At the PBEsol level, MgZnO₂ in P3m1 shows a cell volume per atom of 11.9 Å^3/atom.
At the MACE-MPA-0 (machine-learned potential) level, Ni₃Al (trinickel aluminide) in P-6m2 shows a cell volume per atom of 11.7 Å^3/atom.
According to PBEsol, Pd₅CuSn₆ in P-3m1 has a cell volume per atom of 19.5 Å^3/atom.
According to PBEsol, PtNi3Al4 in R3 (-1% uniaxial strain along [0001]) has a cell volume per atom of 12.6 Å^3/atom.
In the lab, Al2SiO5 (P-1) shows a volume of 9.19 Å³/atom (diffraction). At the MACE-MPA-0 (machine-learned potential) level, kyanite (Al₂SiO₅) in P-1 shows a cell volume per atom of 9.5 Å^3/atom.
According to PBEsol, Sc3In2N5 in R-3m (-2% uniaxial strain along [0001]) has a cell volume per atom of 11.6 Å^3/atom.
At the PBEsol level, LiBaLaTeO₆ in F-43m (at 4 GPa) shows a cell volume per atom of 12.2 Å^3/atom.
According to MACE-MPA-0 (machine-learned potential), Hg₂Cd in I4/mmm (remark: doubtful: it relaxed to a cell whose proportions differ from the given one's by over 8%) has a cell volume per atom of 25.6 Å^3/atom.
According to PBEsol, CaFe₂HfO₆ in R32 (at 1.5 GPa) has a cell volume per atom of 10.1 Å^3/atom.
Measurements on unstrained SiC (24-layer polytype, R3m) find a volume of 10.37 Å³/atom (diffraction). According to GFN1-xTB (tight binding), 24R-SiC in R3m (+2% biaxial strain in the (0001) plane) has a cell volume per atom of 11.7 Å^3/atom.
Experimentally, AgZr2 (I4/mmm) has a volume of 21.08 Å³/atom (diffraction). At the PBE level, AgZr₂ in Fd-3m shows a cell volume per atom of 21.6 Å^3/atom.
Experimentally, unstrained Ni (Fm-3m) has a volume of 10.94 Å³/atom (293 K, diffraction). According to MEAM (force field), γ-nickel ((111) plane strained biaxially by +1.5%) has a cell volume per atom of 11.1 Å^3/atom.
In experiments on unstrained ZrB2 (P6/mmm), the volume is 10.18 Å³/atom (diffraction). According to PBEsol, AlB2-type zirconium diboride in P6/mmm (+3.6% uniaxial deformation along [11-20]) has a cell volume per atom of 10.3 Å^3/atom.
As measured, unstrained Ti2N (I41/amd) has a volume of 12.58 Å³/atom (diffraction). According to AM05, δ′-dititanium nitride ((001) plane strained biaxially by +0.75%) has a cell volume per atom of 12.5 Å^3/atom.
According to SevenNet-l3i5 (machine-learned potential), Au₂Ni₂Pd₂InGe in P3m1 (at 1.5 GPa) has a cell volume per atom of 16.0 Å^3/atom.
According to LDA, BiSb₃Te₆ in R3m has a cell volume per atom of 31.4 Å^3/atom.
As measured, InAs (F-43m) at ambient pressure has a volume of 27.79 Å³/atom (diffraction). At the PBEsol level, InAs in P63/mmc (at 4 GPa) shows a cell volume per atom of 21.8 Å^3/atom.
At the PET-OMAD-S (machine-learned potential) level, AgAl₃ in Cmmm shows a cell volume per atom of 16.3 Å^3/atom.
At the PBE+D3(BJ) level, CSiO₄ in P6₃ shows a cell volume per atom of 11.7 Å^3/atom.
When unstrained Li2SrNb2O7 (I4/mmm) is measured, the volume is 11.76 Å³/atom (diffraction). At the PBE level, Li₂SrNb₂O₇ in I4/mmm ((001) plane strained biaxially by +1%) shows a cell volume per atom of 12.2 Å^3/atom.
According to PBE+D3(BJ)+U, HgZnS2 in R3m has a cell volume per atom of 22.2 Å^3/atom.
At the PBE level, AlHf2VO8 in I-4 shows a cell volume per atom of 10.5 Å^3/atom.
According to optB88-vdW, LiRh2As in Fm-3m (at 12 GPa) has a cell volume per atom of 12.3 Å^3/atom.
At the PET-OMat-S (machine-learned potential) level, PbSi₄C₅ in R3m ((0001) plane strained biaxially by -3.6%) shows a cell volume per atom of 11.2 Å^3/atom.